Calculated properties

Calculations on HNiOCl (Cm) (↑↑↓ spin order) with HSE06 yield a theoretical E<sub>gap</sub> of 4.6 eV.

Calculations on MgSc<sub>2</sub>SiS<sub>6</sub> (R-3) with HSE06 yield a theoretical E<sub>gap</sub> of 2.4 eV.

With HSE06, we obtain for Ba<sub>4</sub>Pd<sub>4</sub>Li<sub>3</sub>CdZn<sub>4</sub> (R3m) a theoretical E<sub>gap</sub> of 0.0 eV.

With optPBE-vdW, we obtain for LaRuSbO<sub>6</sub> (P312) (remark: doubtful: the gap is so narrow that the bands may be crossed or inverted) a theoretical E<sub>gap</sub> of 0.0 eV.

With WC, we obtain for RhNi<sub>3</sub>Cu<sub>4</sub> (I4/mmm) a theoretical E<sub>gap</sub> of 0.0 eV.

Calculations on AuCl3 (P21/c) with GW (G0W0@r2SCAN) yield a theoretical E<sub>gap</sub> of 3.1 eV.

Calculations on PuIr<sub>3</sub>B<sub>2</sub> (P6/mmm) (+2.4% (0001) biaxial strain) with LDA yield a theoretical E<sub>gap</sub> of 0.0 eV.

Calculations on C2H4As4 (Cc) with HSE06+D3(BJ) yield a theoretical E<sub>gap</sub> of 2.1 eV.

With r2SCAN, we obtain for ScTaC<sub>2</sub> (Pmmn) a theoretical E<sub>gap</sub> of 0.0 eV.

With HSE06, we obtain for Sc<sub>2</sub>MnGeO<sub>6</sub> (R3) a theoretical E<sub>gap</sub> of 3.9 eV.

With rev-vdW-DF2, we obtain for ytterbium oxychloride (R-3m) (ε_[11-20] = -3%, uniaxial) (remark: 4f levels left out) a theoretical E<sub>gap</sub> of 4.5 eV.

Experimentally, unstrained NbB2 (P6/mmm) has a band gap of 0 eV (a metal, no gap). Calculations on AlB2-type NbB2 (P6/mmm) (+2.4% biaxial strain in the (10-10) plane) with HSE12s yield a theoretical E<sub>gap</sub> of 0.0 eV.

Calculations on ordered SrS<sub>0.8</sub>Se<sub>0.2</sub> (C2/m) with HSE03 yield a theoretical E<sub>gap</sub> of 3.1 eV.

Calculations on half-Heusler TiPtGe ([001]–[110] shear strain: +2.4%) with DD-r2SCANH yield a theoretical E<sub>gap</sub> of 1.3 eV.

Calculations on BaMgIn<sub>3</sub> (I-4m2) (ε_[100] = +1.5%, uniaxial) with BEEF-vdW yield a theoretical E<sub>gap</sub> of 0.0 eV.

Calculations on BaPdIrSi<sub>2</sub> (I-4m2) with HSE06 yield a theoretical E<sub>gap</sub> of 0.0 eV.

With HSE06+D3, we obtain for Bi4As2O3 (P-3m1) a theoretical E<sub>gap</sub> of 0.3 eV.

With SCAN, we obtain for CsBrF<sub>2</sub> (R-3m) (at the lattice parameters of CsClF<sub>2</sub>) a theoretical E<sub>gap</sub> of 3.7 eV.

Calculations on ZrAgGa (P6<sub>3</sub>/mmc) (at the lattice parameters of ZrCuGa) with HSE06 yield a theoretical E<sub>gap</sub> of 0.0 eV.

Calculations on ordered NbSn<sub>1.5</sub>Ge<sub>0.5</sub> (Fdd2) with HISS+SOC yield a theoretical E<sub>gap</sub> of 0.0 eV.

In the lab, Ba2BiTaO6 (R-3) shows a band gap of 3.2 eV (film, 40 nm, optical absorption). Calculations on rhombohedral double perovskite Ba<sub>2</sub>BiTaO<sub>6</sub> (ε_[11-20] = -2.4%, uniaxial) with GW (G0W0@PBE) (remark: doubtful: the cells may differ in a second way, such as a distortion that only some of them made, so their differences needn't come from the stated change) yield a theoretical E<sub>gap</sub> of 3.3 eV.

With HSE06, we obtain for Al6PSb5 (Pmmm) (at 4.5 GPa) a theoretical E<sub>gap</sub> of 0.0 eV.

When KH2PO4 (I-42d) is measured, the band gap is 6.95 eV (298 K). Calculations on ferroelectric potassium dihydrogen phosphate with r2SCAN yield a theoretical E<sub>gap</sub> of 6.3 eV.

With HSE06@PBE, we obtain for CdHgZn<sub>2</sub>Te<sub>4</sub> (Cm) (+0.5% (001) biaxial strain) a theoretical E<sub>gap</sub> of 1.1 eV.